Calculated properties

Compound & Space group & Theory & Energy of formation [eV per atom] & measured \\
\hline
CsCl-type ScPt & - & r2SCAN & -1.31 & formation enthalpy = -209.6 kJ/mol \\
AlRuO3 & Pc & r2SCAN & -2.11 & - \\